Computed values

r²SCAN+rVV10 predicts that BaNiC2 (space group P4/nmm, No. 129) has a shear modulus of elasticity of 23 GPa and a Young modulus of 62 GPa.

r²SCAN gives AlPO4 (space group P-43n, No. 218) a ΔH_f of -2.8 eV per atom. In the lab, AlPO4 (phase not stated) shows a formation enthalpy of -1733.8 kJ/mol, or -2.9949 eV/atom (single crystal, 298 K).

r²SCAN+rVV10 gives ZnCr2O2Cl4 (space group P21/c) a shear modulus of elasticity of 16 GPa and a Young modulus of 42 GPa.

r²SCAN gives EuTaO4 (space group I4_1/amd, No. 141) a cell volume per atom of 15 A^3/atom.

PBEsol+U+V (U and V by linear response) predicts that CoMoO(PO4) (space group C2/c, No. 15) (element: Mo) has a PBEsol+U+V max. site moment of 2.61 μB.

HSE06 predicts that Bi2CuO2Br3 (space group P4/nmm, No. 129) has a computed band gap of 1.8 eV.

r²SCAN predicts that Cu2CdSnTe4 (space group I-42m) has a cell volume per atom of 30 A^3/atom.

HSE06 predicts that ZrO2 (space group I4/m, No. 87) has a computed band gap of 5.8 eV. In experiments on ZrO2 (P21/c), the band gap is 5.5 eV.